Computed values

Calculations on Al3BN4 (space group P-43m) with PBEsol yield a volume of 9.2 Å3/atom. Calculations on MoSb (space group P-6m2, hexagonal) with PBE yield a volume of 19.9 Å3/atom. Calculations on β-Sn (space group I41/amd) (at 2 GPa) with PW91 yield a volume of 27.8 Å3/atom. Measurements on Sn (I41/amd) at ambient pressure find a volume of 27.06 Å³/atom (298 K, diffraction). Calculations on TiCuAl (space group I4mm, tetragonal) with LDA yield a volume of 13.6 Å3/atom. With PBE, we obtain for ordered Cd0.5Zn0.5S (space group P-4m2, tetragonal) a volume of 22.9 Å3/atom. Calculations on bcc barium (P = 3 GPa) with LDA yield a volume of 41.5 Å3/atom. In the lab, Ba (Im-3m) at ambient pressure shows a volume of 63.44 Å³/atom (300 K, diffraction). With PBEsol, we obtain for rhombohedral germanium telluride a volume of 26.2 Å3/atom. When GeTe (Fm-3m) is measured, the volume is 27.27 Å³/atom (diffraction). With PBEsol, we obtain for AlB2-type MgB2 (space group P6/mmm) a volume of 9.5 Å3/atom. Measurements on MgB2 (P6/mmm) find a volume of 9.68 Å³/atom (diffraction). Calculations on WTa2 (space group P-3m1, trigonal) with PBEsol yield a volume of 16.9 Å3/atom. Calculations on hcp Hf (space group P63/mmc) (at 6 GPa) with MS2 yield a volume of 20.7 Å3/atom. In the lab, Hf (P63/mmc) at ambient pressure shows a volume of 22.35 Å³/atom (diffraction). With PBEsol, we obtain for B2 ScPt (space group Pm-3m, cubic) a volume of 17.3 Å3/atom. Experiment gives ScPt (Pm-3m) a volume of 17.45 Å³/atom (diffraction). With PBE, we obtain for Al (space group Fm-3m) (at 3 GPa) a volume of 15.9 Å3/atom. As measured, Al (Fm-3m) at ambient pressure has a volume of 16.41 Å³/atom (diffraction). Calculations on gamma-copper iodide with LDA yield a volume of 25.3 Å3/atom. Experimentally, CuI (F-43m) has a volume of 29.08 Å³/atom (diffraction). With LDA, we obtain for wurtzite zinc telluride (space group P63mc, hexagonal) (+0.8% [0001] uniaxial strain) a volume of 27.5 Å3/atom. When unstrained ZnTe (P63mc) is measured, the volume is 27.59 Å³/atom (diffraction). Calculations on L12 AuCu3 (P = 8 GPa) with vdW-DF2 yield a volume of 14.0 Å3/atom. In the lab, AuCu3 (Pm-3m) at ambient pressure shows a volume of 13.08 Å³/atom (diffraction). Calculations on zinc-blende boron phosphide (+2.4% [111] uniaxial strain) with PBEsol yield a volume of 11.8 Å3/atom. Measurements on unstrained BP (F-43m) find a volume of 11.68 Å³/atom (diffraction). Calculations on B3 zinc oxide with rigid-ion Morse (force field) yield a volume of 11.7 Å3/atom. In the lab, ZnO (P63mc) shows a volume of 11.90 Å³/atom (293 K, diffraction). With PBE, we obtain for GaAl2N3 (space group I-4m2, tetragonal) a volume of 11.0 Å3/atom. With PBEsol, we obtain for Ir3Pd (space group Pm-3m, cubic) a volume of 14.2 Å3/atom. Calculations on BeZnS2 (space group P3m1, trigonal) (biaxial ε∥ = -3%, (0001) plane) with PBE yield a volume of 16.5 Å3/atom. With PBE, we obtain for rock-salt cesium hydride a volume of 33.2 Å3/atom. As measured, it has a volume of 32.40 Å³/atom (diffraction). With PBE, we obtain for hexagonal diamond silicon (P = 8 GPa) a volume of 18.9 Å3/atom. Measurements on Si (Fd-3m) at ambient pressure find a volume of 20.02 Å³/atom (300 K, diffraction). With PET-OMAD-S (machine-learned potential), we obtain for ordered AlAs0.75Sb0.25 (space group P3m1, trigonal) a volume of 24.3 Å3/atom. Calculations on cubic CsCdCl3 (space group Pm-3m) (at 1 GPa) with PET-OMat-S (machine-learned potential) yield a volume of 29.4 Å3/atom. In the lab, CsCdCl3 (Pm-3m) at ambient pressure shows a volume of 28.12 Å³/atom (diffraction).